| compound | space group | case | experimental value | method | remark | result |
|---|---|---|---|---|---|---|
| RbKH4N2 | Pm | -1.5% uniaxial strain along [100] | - | DFT-r2SCAN | - | strain energy E_s 0.379 meV atom⁻¹; σ_uniaxial (tensile > 0) -0.396 GPa |
| Ca4CTeI2 | C2/m | - | - | DFT-r2SCAN | doubtful: it includes the strain energy of another functional's geometry | E_form -1.25 eV atom⁻¹ |
| SrCaZr2O6 | P4/mmm | on the lattice of BaCaZr2O6 | - | DFT-PBE | - | average nearest-neighbor distance 2.254 Å; Sr-site bond length averaged over the 12 nearest neighbours 2.968 Å |
| MoRhNi2 | P3m1 | - | - | MS2 | doubtful: it includes the strain energy of another functional's geometry | E_form 0.13 eV atom⁻¹ |
| SiSn | P63mc | - | - | GFN1-xTB (tight binding) | - | bulk elastic modulus 63 GPa |
| cubic perovskite PbTiO3 | - | - | - | DFT-HSE06 | - | theoretical smallest direct gap 2.776 eV |
| natrite (Na2CO3) | - | +3% biaxial strain in the (001) plane | Na2CO3 (C2/m): a = 8.92, b = 5.245, c = 6.05 Å (single crystal, 295 K, single-crystal X-ray diffraction, on the paper's own axes); unstrained Na2CO3 (C2/m): density = 2.53 g/cm³ (printed as specific gravity) | DFT-r2SCAN | - | cell length a 9.076 Å; cell length b 5.434 Å; cell parameter along the c axis 5.810 Å; ρ 2.526 g cm⁻³; average nearest-neighbor distance 1.667 Å; minimum distance from O to its nearest neighbors 1.289 Å |
| Ba2HfSnSe6 | P-3m1 | - | - | DFT-PBEsol | - | ρ 6.314 g cm⁻³; average nearest-neighbor distance 2.844 Å; cell length a 7.131 Å; cell parameter along the c axis 6.245 Å; Sn-site bond length averaged over the 6 nearest neighbours 2.677 Å |
| Sr2TiHfO6 | I4/m | - | - | DFT-PBEsol | doubtful | electron effective mass m* 0.77 m_0 |
| wurtzite AlSb | P63mc | at 0.5 GPa | AlSb (F-43m) at ambient pressure: highest zone-centre phonon = 319 cm⁻¹ (infrared reststrahlen reflectivity) | MACE-MPA-0 (machine-learned potential) | without LO-TO splitting | highest Γ-point phonon frequency 282 1/cm |
| La2O2Se | P-3m1 | +0.5% biaxial strain in the (10-10) plane | - | DFT-PBEsol | without LO-TO splitting | highest Γ-point phonon frequency 383 1/cm |
| 2H-BaMnO3 | P63/mmc | +2% biaxial strain in the (10-10) plane | - | SevenNet-0 (machine-learned potential) | not the ground state | strain energy E_s 5.905 meV atom⁻¹; average in-plane stress (tensile positive) 3.156 GPa |
| CdZnTe2 | P-4m2 | - | - | PBEsol+U | - | direction-averaged hole mass m_h (harmonic mean) 0.174 m_0 |
| InGaSSe | R3m | - | - | MACE-MPA-0+D3(BJ) (machine-learned potential) | - | lowest zone-centre optic mode frequency (negative when imaginary) 54.56 1/cm |
| Cu2CoSnSe4 | C2 | - | - | DFT-PBEsol | - | total magnetic moment per atom 0.00 Bohr magnetons per atom |
| HgSnSTe | P4/mmm | at 1.5 GPa | - | SevenNet-0 (machine-learned potential) | - | mean atomic volume 26.7 Å³/atom |